Computed values

- lithium tetrachloroaluminate (I4̄, #82): time-dependent LDA main peak of electron energy loss by TDDFT 19.2 eV
- mercury(II) bromide iodide (Pmmn, #59): HSE calculated band gap 1.95 eV [experiment: HgIBr (alloy, Cmc21): band gap = 2.7 eV (approximate absorption edge from UV-vis diffuse reflectance)]
- CsBaF3 (Cmcm): r²SCAN formation energy -3.57 eV per atom
- GeSiO₄ (I4̄, #82): a calculation of effective masses (r2SCAN on HSE06's structure, without spin-orbit coupling) mean hole mass 13.20 mₑ, density-of-states mass of the electrons 0.54 mₑ, electron mass in the lightest direction 0.53 mₑ, electron mass in the heaviest direction 0.56 mₑ, electrons' distance to the next band at their edge 3.95 eV, density-of-states mass of the holes 23.98 mₑ